rhombohedral RbAsTe₂ in R3m, #160
functional: PET-MAD-S 1.6+D3(BJ) (machine-learned potential)
enthalpy of formation: -0.50 eV/atom

Ba3NBi in P63/mmc
functional: rev-vdW-DF2
enthalpy of formation: -0.93 eV/atom

rhombohedral BaCdS₂ in R-3m, #166
functional: PET-OMat-S (machine-learned potential)
enthalpy of formation: -1.20 eV/atom

Cu3Hg2In3Te8 in P-4
functional: AM05
remark: doubtful: it includes the strain energy of another functional's geometry
enthalpy of formation: -0.17 eV/atom

tetragonal CaCu₂Zn₂ in I4/mmm, #139
functional: DFT-HSE06
enthalpy of formation: -0.13 eV/atom

monoclinic In₅Al₃P₈ in Cm, #8
functional: vdW-DF-cx
remark: doubtful: it includes the strain energy of another functional's geometry
enthalpy of formation: -0.33 eV/atom

tetragonal AuAlSiSe₄ in I-4, #82
functional: PET-OMat-S (machine-learned potential)
enthalpy of formation: -0.47 eV/atom

orthorhombic Cs₅ClI₄ in Immm, #71
functional: rev-vdW-DF2
enthalpy of formation: -1.87 eV/atom

tetragonal GaGe₂Sb in I-42d, #122
functional: PET-OMat-S (machine-learned potential)
enthalpy of formation: 0.02 eV/atom

orthorhombic Ti₂P₂TeSe in Imm2, #44
functional: DFT-r2SCAN
enthalpy of formation: -0.90 eV/atom

tetragonal ScTiAg₈ in P4/m, #83
functional: DFT-r2SCAN
enthalpy of formation: -0.07 eV/atom

tetragonal FePd₃Al₄ in P4/mmm, #123
functional: SCAN
remark: doubtful: it includes the strain energy of another functional's geometry
enthalpy of formation: -0.86 eV/atom

tetragonal XeF₂ in I4/mmm, #139
functional: SevenNet-0+D3(BJ) (machine-learned potential)
enthalpy of formation: -0.52 eV/atom
experiment: formation enthalpy -164 kJ/mol (solid, 298 K)

orthorhombic TiPtZn in Cmcm, #63
functional: DFT-HSE06
enthalpy of formation: -0.82 eV/atom

monoclinic Hf₄InGa in C2/m, #12
functional: AM05
remark: doubtful: it includes the strain energy of another functional's geometry
enthalpy of formation: -0.26 eV/atom

cubic TiOsIn₂ in F-43m, #216
functional: RPA@r2SCAN
enthalpy of formation: 0.10 eV/atom

orthorhombic PtSbSe in Pmn2₁, #31
functional: BEEF-vdW
enthalpy of formation: -0.38 eV/atom

tetragonal Y₂La₄Pd₃Pt₃ in I4/mmm, #139
functional: DFT-HSE06
remark: doubtful: it includes the strain energy of another functional's geometry
enthalpy of formation: -1.08 eV/atom

cubic Co₂Si in Fm-3m, #225
functional: DFT-HSE06
remark: doubtful
enthalpy of formation: 0.20 eV/atom
experiment: Co2Si (Pnma): formation enthalpy -123 kJ/mol, or -0.4249 eV/atom (powder, 298 K, Knudsen effusion mass spectrometry)

tetragonal TaCr₇ in I4/mmm, #139
functional: r2SCAN+rVV10
remark: doubtful: a missing or small moment may come from starting with too little spin, or none
enthalpy of formation: 0.27 eV/atom

tetragonal BaCo₂SbAs in I4mm, #107
functional: DFT-HSE06
remark: doubtful: the cells may be in different spin or electronic states, so their differences needn't come from the stated change
enthalpy of formation: -0.29 eV/atom

Y2InGa in Amm2
functional: r2SCAN+rVV10
remark: doubtful: it includes the strain energy of another functional's geometry
enthalpy of formation: -0.69 eV/atom

orthorhombic Ga₂Al₂As₃P in Fmm2, #42
functional: DFT-PBEsol
enthalpy of formation: -0.40 eV/atom

rhombohedral Sc₄In₃N₇ in R3m, #160
functional: PET-OMat-S (machine-learned potential)
enthalpy of formation: -0.99 eV/atom

rhombohedral TlAsTe₂ in R3m, #160
functional: DFT-PBEsol
enthalpy of formation: -0.10 eV/atom

orthorhombic Sc₄Zn₃CdSn₄ in Imm2, #44
functional: PET-OMAD-S (machine-learned potential)
enthalpy of formation: -0.45 eV/atom

monoclinic Rb₃At₂IBr₃Cl₃ in Cm, #8
functional: DFT-r2SCAN
enthalpy of formation: -1.30 eV/atom

ZnSc2SeTe3 in P1
functional: DFT-PBEsol
enthalpy of formation: -0.82 eV/atom

hexagonal ScZrCu₄Ga₂ in P-6m2, #187
functional: DFT-HSE06
remark: doubtful: it includes the strain energy of another functional's geometry
enthalpy of formation: -0.38 eV/atom

cubic YAuZnIn in F-43m, #216
functional: DFT-HSE06
remark: doubtful: it includes the strain energy of another functional's geometry
enthalpy of formation: -0.59 eV/atom

HfZr4WN6 in P3m1
functional: DFT (LDA)
enthalpy of formation: -1.83 eV/atom

rhombohedral Mg₄SSeTe₂ in R3m, #160
functional: r2SCAN+SOC
remark: doubtful: it includes the strain energy of another functional's geometry
enthalpy of formation: -1.26 eV/atom